Computed values

Compound & Symmetry & Case & experiment & Method & Remark & Result \\
\hline
InGaBSb$_3$ & Cc & - & - & DFT-r2SCAN & - & density ρ 5.868 g cm⁻³; average nearest-neighbour interatomic distance 2.445 Å; lattice parameter a 7.266 Å; lattice parameter b 12.79 Å; cell length c 7.158 Å; lattice parameter β (conventional cell) 107.5 ° \\
TiNi$_2$ & Fd$\bar{3}$m & uniaxial strain ∥ [001]: +1.6%, transverse dimensions constant & - & DFT-HSE06 & - & calculated VBM–CBM gap 0.0 eV \\
Li$_2$ZnSiTe$_4$ & I$\bar{4}$2m & - & - & PET-OMAD-S (machine-learned potential) & - & elastic modulus C$_{44}$ 11.45 GPa; Voigt-Reuss-Hill Poisson ratio ν$_{VRH}$ 0.324; isotropic aggregate V$_P$ 3.159 km/s; transverse sound velocity v$_t$ of the polycrystalline aggregate 1.611 km/s; Θ$_D$ (elastic) 176.7 K \\
PbO & Pnma & biaxially strained by -1% in the (100) plane & unstrained PbO (P4/nmm): volume 19.67 Å³/atom (182 K, diffraction) & r²SCAN+rVV10 & - & volume per atom 19 Å^3/atom \\
MgY$_2$O$_4$ & Imma & - & - & PET-OMAD-S (machine-learned potential) & - & lowest Γ-point phonon frequency excluding acoustic modes (imaginary reported as negative) 108.8 1/cm; lattice thermal conductivity (κ$_{xx}$ + κ$_{yy}$ + κ$_{zz}$)/3 at 300 K 6.096 W/m-K; orientation-averaged phonon thermal conductivity at 300 K for isotopically pure material 6.105 W/m-K \\
La$_2$PtCu & Amm2 & biaxially strained by -3.6% in the (100) plane & - & MACE-MPA-0 (machine-learned potential) & without LO-TO splitting & maximum zone-center phonon frequency (no LO-TO splitting) 129 1/cm \\
LiCd$_2$AlSe$_4$ & I$\bar{4}$2m & - & - & DFT-r2SCAN & - & E$_{form}$ -1.0 eV per atom \\
Y$_3$SiC & Pm$\bar{3}$m & - & - & DFT-PBEsol & - & volume per atom 21 Å^3/atom \\
Sr$_3$Sc$_2$Au$_2$O$_5$Se$_2$ & I4/mmm & - & - & DFT-HSE06 & - & calculated VBM–CBM gap 1.4 eV \\
TaW$_3$Mo$_3$Al & R3 & at the lattice parameters of TaNb$_3$Mo$_3$Al & - & DFT-PBEsol & - & electron-phonon resistivity at 300 K 57 micro-ohm cm \\
LaNi$_4$Ge & Cmmm & - & - & SG4 & - & electronic density of states near the Fermi level (within about 0.2 eV) 0.659 states/eV per atom \\
delafossite ScCuO2 & R-3m & -2.4% uniaxial strain along [1-100], other dimensions held & - & DFT-r2SCAN & - & average nearest-neighbour interatomic distance 1.883 Å; shortest O nearest-neighbour distance 1.815 Å; maximum distance from O to its first-shell neighbors 1.815 Å \\
Zn$_5$S$_4$Te & I$\bar{4}$m2 & - & - & DFT (LDA) & doubtful & orientationally averaged electronic relative permittivity ε$_r$,∞ 6.891; isotropically averaged refractive index n(λ → ∞) 2.625 \\
Ba$_2$Cd$_2$In & Immm & - & - & PET-MAD-S 1.6 (machine-learned potential) & - & bulk elastic modulus 27 GPa \\
Hg$_2$Br$_3$I & Cm & - & - & r²SCAN+D3(BJ) & without LO-TO splitting & maximum zone-center phonon frequency (no LO-TO splitting) 237 1/cm \\
BaTiMnAs2O & Pmmm & - & - & DFT-PBEsol & - & density ρ 6.054 g cm⁻³; average nearest-neighbour interatomic distance 2.414 Å; mean separation ⟨d⟩ between titanium and its 2 closest neighbors 1.961 Å; mean separation ⟨d⟩ between manganese and its 2 closest neighbors 2.020 Å \\
Na$_2$In$_2$SeTe$_3$ & C2 & - & - & DFT-r2SCAN & - & transverse sound velocity v$_t$ of the polycrystalline aggregate 1.252 km/s; Θ$_D$ (elastic) 127.0 K \\
ZnAl$_2$SeTe$_3$ & P1 & [001] axis strained uniaxially by -0.75% & - & r²SCAN+SOC & - & volume per atom 29 Å^3/atom \\
PbSn$_3$Se$_2$S$_2$ & Cmmm & - & - & PET-OMat-S (machine-learned potential) & - & volume per atom 27 Å^3/atom \\
Cd2Fe3Si & R-3m & +1.6% biaxial strain in the (0001) plane & - & mBEEF & - & net spin moment 1.2 μB/atom \\
NaCeS$_2$ & R$\bar{3}$m & - & - & DFT-r2SCAN & - & volume per atom 25 Å^3/atom \\
Cd$_2$Hg$_2$SeS$_2$Te & Pm & [010] axis strained uniaxially by -2% & - & DFT-r2SCAN & without LO-TO splitting & maximum zone-center phonon frequency (no LO-TO splitting) 261 1/cm \\
OsSi$_2$ & Fm$\bar{3}$m & - & - & DFT-HSE06 & - & electronic density of states near the Fermi level (within about 0.2 eV) 0.599 states/eV per atom; mean Fermi velocity ⟨v$_F$⟩ 7.007 10⁵ m/s; elastic modulus C$_{11}$ 178.5 GPa; elastic modulus C$_{12}$ 219.5 GPa; elastic modulus C$_{44}$ -43.33 GPa \\
MgYCu$_2$Ga$_2$ & P$\bar{3}$m1 & - & - & DFT-r2SCAN & - & calculated VBM–CBM gap 0.0 eV \\
LiSO$_3$F & C2/m & biaxially strained by -1.5% in the (001) plane & - & DFT (LDA) & - & calculated VBM–CBM gap 6.0 eV \\
ZnSnO$_3$ & Amm2 & - & ZnSnO3 (R-3): optical gap 3.7 eV (at an unstated temperature, by optical absorption) & B3LYP & - & calculated VBM–CBM gap 2.4 eV \\
Si$_3$N$_2$O$_3$ & Cmcm & - & - & DFT-PBEsol & - & volume per atom 9 Å^3/atom \\
Cs3RbNi2O4 & Amm2 & - & - & BEEF-vdW & - & net spin moment 0.4 μB/atom \\
Au$_3$GaBi$_2$ & I4/mmm & at the lattice parameters of Au$_3$SnBi$_2$ & - & HSE12s & doubtful & electronic density of states near the Fermi level (within about 0.2 eV) 0.434 states/eV per atom \\
TaInF6 & Fm-3m & - & - & DFT-HSE06 & - & calculated min. direct gap 5.245 eV; orientationally averaged effective hole mass (harmonic average) 1.293 m_0 \\
InBPAs & Pmm2 & - & - & DFT-PBEsol & - & lowest Γ-point phonon frequency excluding acoustic modes (imaginary reported as negative) 23.92 1/cm \\
RbInAsH & P3m1 & - & - & optPBE-vdW & without LO-TO splitting & maximum zone-center phonon frequency (no LO-TO splitting) 1322 1/cm \\